{"formula": "monoclinic NiGa2S4 (nickel thiogallate)", "sg": "C2/m", "xc": "rev-vdW-DF2", "density of states within about 0.4 eV of the Fermi level [states/eV per atom]": 0.275, "largest spin moment on one atom [μB]": 1.017}
{"formula": "Zr3Pt2NiGe3", "sg": "P3m1", "case": "+1% biaxial strain in the (11-20) plane", "xc": "HSE06", "volume [Å³/atom]": 18.7}
{"formula": "Na2O", "sg": "Fd-3m", "case": "+2% biaxial strain in the (111) plane", "measured": "unstrained Na2O (Fm-3m): volume 14.25 Å³/atom (diffraction)", "xc": "PBEsol", "volume [Å³/atom]": 41.6}
{"formula": "C8H4As2", "sg": "P21/c", "xc": "HSE06+D3", "mean distance from the As site to its first shell of neighbours [Å]": 1.663}
{"formula": "orthorhombic AgC4N3 (silver(I) tricyanomethanide)", "sg": "Ima2", "xc": "r²SCAN+D3(BJ)", "remark": "doubtful", "mean electron mass [m_e]": 3.51}
{"formula": "hexagonal RbTiBr3", "sg": "P63/mmc", "case": "(11-20) in-plane biaxial strain of -2.4%", "xc": "LDA", "density of states within about 0.2 eV of the Fermi level [states/eV per atom]": 0.488, "largest spin moment on one atom [μB]": 0.989}
{"formula": "Ba2CuO3", "sg": "Immm", "case": "-2.4% biaxial strain in the (001) plane", "xc": "r2SCAN", "remark": "doubtful", "energy relative to the unstrained cell [meV/atom]": 10.98}
{"formula": "tetragonal W2MnPtNi2", "sg": "P4mm", "xc": "vdW-DF-cx", "remark": "not the ground state", "density of states within about 0.2 eV of the Fermi level [states/eV per atom]": 0.944, "spin polarisation near the Fermi level [%]": 5.28, "largest spin moment on one atom [μB]": 2.621}
{"formula": "cubic RuPtP", "sg": "F-43m", "xc": "MS1", "density of states within about 0.2 eV of the Fermi level [states/eV per atom]": 0.312, "mean Fermi velocity [10⁵ m/s]": 9.267}
{"formula": "rhombohedral RuCuO3", "sg": "R-3", "xc": "HISS", "remark": "doubtful: a missing or small moment may come from starting with too little spin, or none", "calculated band gap [eV]": 0.00}
{"formula": "trigonal Mn3Si2Te6 (manganese silicon telluride)", "sg": "P-31c", "measured": "a = 7.029, c = 14.255 Å", "xc": "PBEsol", "remark": "not the ground state", "lattice constant a [Å]": 6.908, "lattice constant c [Å]": 13.45, "density [g/cm³]": 5.894, "mean distance to the nearest neighbour [Å]": 2.570, "shortest distance from Mn to its first shell of neighbours [Å]": 2.789, "longest distance from Mn to its first shell of neighbours [Å]": 2.849}
{"formula": "rhombohedral ZnAl4As4Se", "sg": "R3m", "xc": "HSE06", "energy of formation [eV/atom]": -0.67}
{"formula": "trigonal Fe3Co4Pd3", "sg": "P3m1", "xc": "EAM (force field)", "lowest optical phonon at the zone centre (negative if imaginary) [cm⁻¹]": 32.01}
{"formula": "monoclinic NbAu6Ag", "sg": "C2/m", "xc": "PET-MAD-S 1.6 (machine-learned potential)", "volume [Å³/atom]": 17.6}
{"formula": "Ge5SiC4", "sg": "Imm2", "case": "at 3 GPa", "xc": "r2SCAN", "volume [Å³/atom]": 13.5}
{"formula": "rhombohedral Co2RuAl4", "sg": "R3m", "xc": "MACE-MPA-0 (machine-learned potential)", "shear modulus (Hill average) [GPa]": 60.93, "Young's modulus (Hill average) [GPa]": 159.1, "elastic constant C11 [GPa]": 206.8, "elastic constant C12 [GPa]": 98.69, "elastic constant C13 [GPa]": 80.46, "elastic constant C33 [GPa]": 302.7}